Simulation summary

Q: What does DFT (PBEsol) give for Mn₂Co₅Ni [P4/mmm, #123] (remark: doubtful)?
A: The volume is 10.1 Å³ per atom.

Task: estimate the DFT-LDA result for HfZr₃O₈ [P4̄2m, #111].
Answer: volume 10.7 Å³ per atom

Task: estimate the PET-OMAD-S (machine-learned potential) result for erniggliite (Tl₂As₂SnS₆) (ε_biax = +1.2% in the (0001) plane).
Answer: volume 25.3 Å³ per atom
When unstrained Tl2As2SnS6 (P-3) is measured, the volume is 25.17 Å³/atom (diffraction).

Task: estimate the DFT-LDA result for KLaZr₂O₆ [I4̄2m, #121].
Answer: volume 13.3 Å³ per atom

Q: What does RPBE give for TiVSi2 [Cmmm] (at 8 GPa)?
A: The volume is 13.4 Å³ per atom.

Q: What does DFT (PBE) give for NbTiSi₂ [P6̄m2, #187]?
A: The volume is 15.6 Å³ per atom.

Q: What does DFT (PBEsol) give for InAl₂As₂Sb [Imm2, #44]?
A: The volume is 26.4 Å³ per atom.

Task: estimate the DFT (PBEsol) result for HfW₃Mo₂N₆ [P3̄m1, #164] (at 16 GPa).
Answer: volume 9.7 Å³ per atom